Calculated properties

[MACE-MPA-0 (machine-learned potential)] Pd2Si (space group Fm-3m, no. 225): G_VRH = 44.52 GPa, Hill Young's modulus E_H = 120.5 GPa, elastic constant C11 = 203.8 GPa, elastic constant C12 = 104.1 GPa, elastic constant C44 = 41.29 GPa, ν (Hill average) = 0.354
[LDA] FeAu5 (space group Cmmm, no. 65), lattice fixed to that of PdAu5: density of states within about 0.2 eV of the Fermi energy = 1.074 states/eV per atom, spin polarisation of the electronic states near the Fermi level = -72.80 %, largest local spin magnetic moment μ_spin = 3.022 μ_B
[TASK] cubic double perovskite Sr2MnTeO6 (remark: not the ground state): net magnetic moment μ = 0.50 μB per atom
[RS-DDH+SOC] Ba3Ti2O7 (space group Fmm2, no. 42), uniaxially strained by -2.25% along [010]: computed minimum direct band gap = 4.572 eV
[SevenNet-0 (machine-learned potential)] Zr4TiMoN6 (space group P3m1, no. 156): lowest Γ-point phonon frequency excluding acoustic modes (imaginary reported as negative) = 66.27 cm^-1
[PBEsol] Nb10AgAu (space group C2/m, no. 12): atomic volume = 17.4 Å³ per atom
[PET-OMat-S (machine-learned potential)] half-Heusler VRuSb (space group F-43m, no. 216): bulk elastic modulus = 156 GPa
[r2SCAN] NaH (space group R3m, no. 160): D_calc = 1.430 g/cm3, mean NN distance = 2.390 Å, length of lattice vector a = 3.327 Å, c lattice constant = 17.45 Å, Na-site bond length averaged over the 6 nearest neighbours = 2.409 Å; vs experiment: NaH (rock-salt, Fm-3m): density = 1.4 g/cm³
[r2SCAN] BaZrAsPO8 (space group Cm, no. 8) (remark: without LO-TO splitting): maximum zone-center phonon frequency (no LO-TO splitting) = 1146 cm^-1
[LDA] ordered Mo0.5W0.5O3 (space group P-1, no. 2): average electron effective mass = 0.71 m0
[CAM-B3LYP] Cd2ZnSe3 (space group Imm2): computed E_g = 4.11 eV; vs experiment: Cd2ZnSe3 (alloy, P63mc): band gap = 1.99 eV (295 K, photoluminescence)
[PET-OMat-S (machine-learned potential)] Sc3FeRh2 (space group P4/mmm): atomic volume = 16.3 Å³ per atom
[r2SCAN+D3(BJ)-ATM] ordered In0.2Ga0.8P (space group Imm2, no. 44): computed E_g = 1.74 eV
[PET-MAD-S 1.6 (machine-learned potential)] K4TlF5 (space group I4, no. 79): atomic volume = 19.4 Å³ per atom
[HSE06+D3(BJ)] ordered AlPSe0.5S2.5 (space group Cm, no. 8): computed E_g = 1.49 eV
[MACE-MPA-0 (machine-learned potential)] Mn2Al2Ge (space group P-3m1): atomic volume = 15.2 Å³ per atom
[PBEsol] IrCu2 (space group C2/m): density of states within about 0.2 eV of the Fermi energy = 1.177 states/eV per atom, G_VRH = 69.61 GPa, Hill Young's modulus E_H = 189.4 GPa, ν (Hill average) = 0.361, longitudinal sound velocity v_l (polycrystalline) = 4.734 km s⁻¹, transverse wave speed c_T in a polycrystalline solid = 2.210 km s⁻¹
[HSE06] Hf5TiS6 (space group P-62m, no. 189), +2% equibiaxial strain in (0001), other strain components zero (remark: without LO-TO splitting): maximum zone-center phonon frequency (no LO-TO splitting) = 346 cm^-1
[HISS] La2AsSe (space group P4/mmm, no. 123): lowest Γ-point phonon frequency excluding acoustic modes (imaginary reported as negative) = 79.08 cm^-1
[LC-ωPBE] Li3OI (space group Pm-3m): computed minimum direct band gap = 10.55 eV
[HSE06] Sc3Sb2Se (space group Immm, no. 71), uniaxially strained by -2.4% along [100] (remark: without LO-TO splitting): maximum zone-center phonon frequency (no LO-TO splitting) = 250 cm^-1
[LDA] CrRu2In (space group R-3m, no. 166) (remark: not the ground state): density of states within about 0.4 eV of the Fermi energy = 0.959 states/eV per atom, largest local spin magnetic moment μ_spin = 1.383 μ_B
[r2SCAN] Rb2NaCaF6 (space group Fm-3m, no. 225), at p = 12 GPa (remark: without LO-TO splitting): maximum zone-center phonon frequency (no LO-TO splitting) = 571 cm^-1
[LDA] LiAlSi2O6 (space group C222, no. 21): computed E_g = 4.87 eV